DFT results

When CdHgMg5S7 (R3m) is calculated with r2SCAN meta-GGA (remark: without LO-TO splitting), the ω_max(Γ) is 414 cm⁻¹.
When K2Li2TiSe4 (C2/m) is calculated with HSE12, the atomic volume is 23.1 Å^3/atom.
When GePtS2Se2 (Imm2) (on the lattice of SnPtS2Se2) is calculated with HLE17, the calculated energy band gap is 0.72 eV.
When InAl3N3P (Amm2) (on the lattice of GaAl3N3P) is calculated with vdW-DF2, the D(E) averaged from about 0.2 eV below to about 0.2 eV above E_F is 0.069 states/eV per atom.
When ZrIr5P (P4/mmm) is calculated with vdW-DF3-opt2, the atomic volume is 15.1 Å^3/atom.
We ran HSE06 hybrid DFT on Mg2PtZn (Fm-3m) and found that its D(E) averaged from about 0.2 eV below to about 0.2 eV above E_F is 0.250 states/eV per atom and its mean Fermi velocity ⟨v_F⟩ is 12.99 10⁵ m/s.
We ran r²SCAN+rVV10 on Co2MnNiB2 (Fmm2) and found that its atomic volume is 8.9 Å^3/atom.
We ran r²SCAN+rVV10 on W2IrCo (Pmmm) and found that its atomic volume is 13.9 Å^3/atom.
We ran HSE06 hybrid DFT on Ag2Cu5Al (I4/mmm) (on the lattice of Ag2Zn5Al) and found that its calculated energy band gap is 0.00 eV.
We ran DFT-LDA on V2PdN (R-3m) and found that its D(E) averaged from about 0.2 eV below to about 0.2 eV above E_F is 0.799 states/eV per atom and its mean Fermi velocity ⟨v_F⟩ is 3.515 10⁵ m/s.
We ran PET-OMat-S (machine-learned potential) on ordered In0.2Ga0.8As (R3m) and found that its minimum optical phonon frequency ω_min at the Γ point (imaginary modes negative) is 35.39 cm⁻¹.
When ordered Sr0.5Ca0.5Br (R-3m) (-3% uniaxial strain along [1-100]) is calculated with PET-OMat-S (machine-learned potential), the minimum optical phonon frequency ω_min at the Γ point (imaginary modes negative) is 31.30 cm⁻¹.
When B11 TiAu (P4/nmm) is calculated with PET-OMAD-S (machine-learned potential), the atomic volume is 16.4 Å^3/atom. Measurements on TiAu (Pm-3m) find a volume of 17.23 Å³/atom (diffraction).
When Mo4ZnC2P (P-6m2) (on the lattice of Nb4ZnC2P) is calculated with r2SCAN meta-GGA (remark: doubtful), the basal-plane ρ_e-ph at room temperature is 77.44 μΩ-cm, the phonon resistivity ρ_ph parallel to c at room temperature is 305.2 μΩ-cm, the λ is 1.122 and the mean free path of electrons at room temperature is 1.461 nm.
When Ba4Au2CuAgAs4 (Imm2) is calculated with HSEsol, the atomic volume is 26.1 Å^3/atom.
We ran DFT-LDA on AgSr2Br5 (C2/c) (remark: doubtful) and found that its hole eff. mass (directional harmonic avg.) is 0.906 m_e.
When RbSiH2 (C2) is calculated with r2SCAN meta-GGA, the minimum optical phonon frequency ω_min at the Γ point (imaginary modes negative) is 56.66 cm⁻¹, the average electronic part of the relative permittivity is 3.180 and the polarization-averaged long-wavelength refractive index is 1.783.
When Cd2ZnTe3 (P3m1) is calculated with WC, the atomic volume is 32.1 Å^3/atom.
When FrAgCu2Se2 (C2/m) (-2% biaxial strain in the (010) plane) is calculated with HSE06 hybrid DFT, the calculated minimum direct band gap is 2.717 eV.
We ran HISS+SOC on Ta2HfW3 (Cmmm) and found that its atomic volume is 17.3 Å^3/atom.
We ran DFT (PBEsol) on Fe3MgSn2 (P6/mmm) and found that its E_form is 0.07 eV atom⁻¹.
When CoPd5 (P-62m) is calculated with RPA@PBEsol (remark: doubtful: it includes the strain energy of another functional's geometry), the E_form is -0.04 eV atom⁻¹.
When ScSbSe3 (P21/m) is calculated with r2SCAN meta-GGA (remark: doubtful: it includes the strain energy of another functional's geometry), the E_form is -1.11 eV atom⁻¹.
We ran HSE06 hybrid DFT on HfSn2S2Se4 (P3m1) (remark: doubtful: it includes the strain energy of another functional's geometry) and found that its E_form is -0.80 eV atom⁻¹.
When Hf2ZrS4Se2 (Cm) is calculated with N12 (remark: doubtful: it includes the strain energy of another functional's geometry), the E_form is -1.39 eV atom⁻¹.
When Hf2Ta3Pt (R-3m) is calculated with DFT (PBEsol), the D(E) averaged from about 0.2 eV below to about 0.2 eV above E_F is 0.695 states/eV per atom, the VRH shear modulus G is 81.21 GPa, the E_VRH is 213.3 GPa, the c11 is 289.8 GPa, the c12 is 117.9 GPa and the c13 is 146.4 GPa.
We ran WC on MnMo4 (R-3m) (remark: not the ground state) and found that its calculated energy band gap is 0.00 eV.
When CsCl-type ruthenium aluminide (-3.6% uniaxial strain along [001], other dimensions held) is calculated with TASK, the basal-plane ρλ is 5.694 10⁻¹⁶ Ω m² and the bulk resistivity × MFP, c direction is 5.046 10⁻¹⁶ Ω m².
When InGaAl2Sb4 (P-4m2) is calculated with DFT (PBEsol), the atomic volume is 30.4 Å^3/atom.
When InScGe2O7 (C2) is calculated with r2SCAN meta-GGA, the minimum optical phonon frequency ω_min at the Γ point (imaginary modes negative) is 60.94 cm⁻¹.
When trifluorophosphine (Ama2) is calculated with r²SCAN+D3(BJ), the calculated energy band gap is 6.13 eV.
We ran OFR2 on Lu2AsTe (R-3m) and found that its E_form is -1.48 eV atom⁻¹.